{"compound": "Hf₃Rh₅", "space_group": "Cmmm", "method": "r²SCAN", "volume [Å³ per atom]": 16.1, "expt.": "Hf3Rh5 (Pbam): volume 15.90 Å³/atom (diffraction)"}